First-principles data

Within DFT (r2SCAN), YLaIrZn [F-43m, cubic] is found to have a theoretical density of 8.882 g/cm^3, a ⟨d_NN⟩ of 3.089 Å, an a-axis lattice constant of 7.133 Å and a mean La-site bond distance (CN = 8) of 3.089 Å.
AuGa [Pnma] was studied in DFT (r2SCAN), where its theoretical density equals 12.48 g/cm^3, its ⟨d_NN⟩ equals 2.601 Å, its a-axis lattice constant equals 6.087 Å, its cell length b equals 3.663 Å, its cell length c equals 6.364 Å and its mean Ga-site bond distance (CN = 8) equals 2.754 Å. Experiment gives AuGa (Pnma) a = 6.267, b = 3.421, c = 6.397 Å (diffraction, on the paper's own axes).